CsZn2AlTe4 (space group Ama2) by GGA-PBE → crystallographic density Dx 4.39 g/cm^3, energy above the lowest-energy combination of other phases 20 meV per atom, E_coh per atom 2.62 eV atom⁻¹
NaUN2 (space group R-3m) by HSE → largest local moment 0.92 μ_B, magnetization 0.00 T, ferromagnetic stabilization energy relative to the lowest competing magnetic order -10 meV per magnetic atom
NpPtB2 (neptunium platinum boride) (space group R-3m) by GGA-PBE → largest local moment 3.58 μ_B, magnetization 0.66 T, Fermi-level spin polarization magnitude 83 %, ferromagnetic stabilization energy relative to the lowest competing magnetic order 24 meV per magnetic atom
β-manganese(II) pyrovanadate (space group C2/m) by r2SCAN+U → largest local moment 4.13 μ_B, magnetization 0.83 T, ferromagnetic stabilization energy relative to the lowest competing magnetic order 1 meV per magnetic atom [lab value: Mn2V2O7 (alpha, triclinic, P-1): ordered moment = 5.19 μB (single crystal, for Mn, 4 K, single-crystal neutron diffraction refinement)]
YB2C2 (space group P4/mbm) by r²SCAN → average volume per atom 10.2 Å³/atom
CrBaHO2 (space group Ama2) by r²SCAN → E_form -2.08 eV atom⁻¹
Li5CrMn3P4 (space group Cm) by r²SCAN → largest local moment 3.78 μ_B, magnetization 0.00 T
Li5OBr3 (space group P4/mmm) by GGA-PBE → crystallographic density Dx 3.12 g/cm^3, E_coh per atom 3.28 eV atom⁻¹